{"formula": "Rh-Co compound Rh4Co", "sg": "No. 87", "case": "(110) slab, film thickness 8.3 Å", "xc": "EV93", "remark": "doubtful", "work function [eV]": 3.97}
{"formula": "ScAlO3 perovskite", "sg": "Pnma", "case": "H substituting for O (site 1 of 2), 1 in 24", "xc": "r2SCAN+D3(BJ)-ATM", "net spin moment of the cell [μB]": 1, "largest spin moment on one atom [μB]": 0.409}
{"formula": "niobium molybdenum nitride (NbMoN)", "sg": "No. 156", "case": "Nb_i⁰ defect, 27-atom supercell, referenced to the pure elements", "xc": "r2SCAN meta-GGA", "remark": "doubtful: two programs disagree under PBEsol", "formation energy [eV]": 4.50}
{"formula": "Ni-Ag-In compound Ni4Ag3In3", "sg": "No. 164", "xc": "TM", "density of states within about 0.4 eV of the Fermi level [states/eV per atom]": 0.587}
{"formula": "indium aluminum phosphide (In4Al3P7)", "sg": "No. 160", "xc": "r2SCAN meta-GGA", "computed widest gap near the Fermi level [eV]": 1.425, "computed gap between filled and empty levels [eV]": 1.425}
{"formula": "indium aluminum arsenide (In5Al2As7)", "sg": "No. 119", "xc": "r2SCAN meta-GGA", "computed widest gap near the Fermi level [eV]": 0.645, "computed gap between filled and empty levels [eV]": 0.645}
{"formula": "Zn8Se3Te5", "sg": "No. 8", "case": "V_Te⁰ defect (site 5 of 5), periodic cell with 32 atoms", "xc": "r2SCAN meta-GGA", "computed widest gap near the Fermi level [eV]": 0.680, "computed gap between filled and empty levels [eV]": 0.680}
{"formula": "Mg-Sc-In compound MgSc6In", "sg": "No. 123", "xc": "DFT (PBEsol)", "density of states within about 0.4 eV of the Fermi level [states/eV per atom]": 1.492}
{"formula": "lithium oxide (Li2O)", "sg": "No. 136", "xc": "HSE06 hybrid DFT", "computed widest gap near the Fermi level [eV]": 5.205, "computed gap between filled and empty levels [eV]": 5.205, "expt.": "Li2O (Fm-3m): band gap = 8.0 eV"}
{"formula": "InGa4PAs4(010)", "sg": "No. 44", "case": "film thickness 8.1 Å", "xc": "r2SCAN meta-GGA", "electron affinity [eV]": 3.94}
{"formula": "lanthanum bismuth oxide (LaBiO4)", "sg": "No. 14", "case": "S_O defect (site 4 of 4), 1 of 16 replaced", "xc": "SevenNet-l3i5 (machine-learned potential)", "substitution energy [eV]": 1.89}
{"formula": "Hf3TiS2Se6", "sg": "No. 5", "case": "freestanding sheet, layer count 1", "xc": "r2SCAN+D3(BJ)", "ionization energy [eV]": 5.92}
{"formula": "CaCu2Si", "sg": "P63/mmc", "case": "(10-10) surface, 10.5 Å film", "xc": "HSE06 hybrid DFT", "computed band gap [eV]": 0.00}
{"formula": "Zn4SSe3", "sg": "No. 121", "case": "P_Se defect (site 2 of 2), 1 of 12 replaced", "xc": "r2SCAN meta-GGA", "lattice constant a [Å]": 5.555, "lattice constant c [Å]": 11.25, "mean distance from the doped site to its 4 nearest neighbours [Å]": 2.317, "change in volume per atom [%]": -0.883}
{"formula": "ScFeRuCP", "sg": "No. 36", "xc": "DFT (PBEsol)", "formation energy [eV per atom]": -0.71}
{"formula": "Ru-Rh compound RuRh4", "sg": "No. 87", "case": "(001) slab, film thickness 3.8 Å", "xc": "mBEEF", "computed band gap [eV]": 0.00}
{"formula": "iron rhodium boride (Fe2Rh6B)", "sg": "No. 225", "case": "(111) slab, film thickness 4.5 Å", "xc": "PBEsol+DMFT", "largest lasting moment of a d shell in the paramagnet [μB]": 2.996, "largest instantaneous moment of a d shell [μB]": 3.133}
{"formula": "FeRh2Ge", "case": "(100) film, about 8 Å thick (on the ordered crystal's own axes), with Mn for the outermost Fe", "xc": "HSE12", "computed band gap [eV]": 0.00}
{"formula": "V4Ni5", "sg": "I4/mmm", "xc": "HSE06 hybrid DFT", "density of states within about 0.4 eV of the Fermi level [states/eV per atom]": 0.733}
{"formula": "AcZnAsO(100)", "sg": "No. 129", "case": "film thickness 8.3 Å", "xc": "HSEsol", "electron affinity [eV]": 2.29}
{"formula": "Mn-Fe-Pt-Ni compound MnFePtNi3", "sg": "No. 99", "case": "(110) slab, film thickness 7.4 Å", "xc": "HSEsol", "density of states within about 0.2 eV of the Fermi level [states/eV per atom]": 0.253, "spin polarisation near the Fermi level [%]": -5.14, "largest spin moment on one atom [μB]": 4.277}
{"formula": "W-Mo compound W5Mo2", "sg": "No. 166", "xc": "DFT (PBEsol)", "density of states within about 0.4 eV of the Fermi level [states/eV per atom]": 0.529}
{"formula": "Sn3GeSi10", "sg": "No. 8", "xc": "r2SCAN+SOC", "density of states within about 0.4 eV of the Fermi level [states/eV per atom]": 0.077}
{"formula": "barium lanthanum zirconium oxide (Ba2LaZrO6)", "sg": "No. 12", "case": "V_O⁰ defect (3-fold site), periodic cell with 30 atoms", "xc": "DFT (PBEsol)", "density of states within about 0.4 eV of the Fermi level [states/eV per atom]": 0.679}
{"formula": "calcium tin oxide (Ca2SnO4)", "sg": "No. 55", "case": "Te_Ca defect, 1 of 8 replaced", "xc": "r2SCAN meta-GGA", "substitution energy [eV]": 6.90}
{"formula": "Y2CrMoCSi2(010)", "sg": "No. 8", "case": "film thickness 5.6 Å", "xc": "PBEsol+DMFT", "computed band gap [eV]": 0.00}
{"formula": "WMo3S6Se2", "sg": "No. 44", "case": "H_i⁰ defect, periodic cell with 24 atoms", "xc": "HSEsol", "remark": "doubtful", "computed widest gap near the Fermi level [eV]": 0.885, "net spin moment of the cell [μB]": 0.500, "largest spin moment on one atom [μB]": 0.122}
{"formula": "CdZn4SeTe4", "sg": "Imm2", "case": "(100) surface, 4.3 Å film", "xc": "rev-vdW-DF2", "electron affinity [eV]": 3.15}
{"formula": "barium selenide (Ba2Se3)", "sg": "No. 2", "case": "(001) slab, film thickness 19.5 Å", "xc": "HSE06 hybrid DFT", "ionization energy [eV]": 4.68}
{"formula": "MgTl2SiTe3Se", "sg": "No. 8", "xc": "TASK", "electron effective mass [electron masses]": 0.41}
{"formula": "Ag-In compound AgIn5", "sg": "No. 65", "case": "(010) slab, film thickness 19.6 Å", "xc": "r2SCAN meta-GGA", "mean distance to the nearest neighbour [Å]": 3.181, "distance between the film's outermost nuclei [Å]": 18.25, "shortest distance between two atoms [Å]": 3.168}
{"formula": "AgCuAl6", "sg": "Fm-3m", "xc": "TM", "remark": "doubtful", "density of states within about 0.4 eV of the Fermi level [states/eV per atom]": 0.394}